EuRu2As2 (I4/mmm): theory against experiment

Net moment
- calculated, r²SCAN: 1.38 μB/atom
- calculated, PBEsol: 1.374 μB/atom
- calculated, HSE06: 1.401 μB/atom
- experiment: 1.352 μB (saturation moment per atom, polycrystal, 2 K, SQUID magnetometry in 10 kOe)

Lattice constant a
- calculated, PBEsol: 4.154 Å
- experiment: 4.172 Å (polycrystal, powder XRD)

Lattice constant c
- calculated, PBEsol: 10.38 Å
- experiment: 10.778 Å (polycrystal, powder XRD)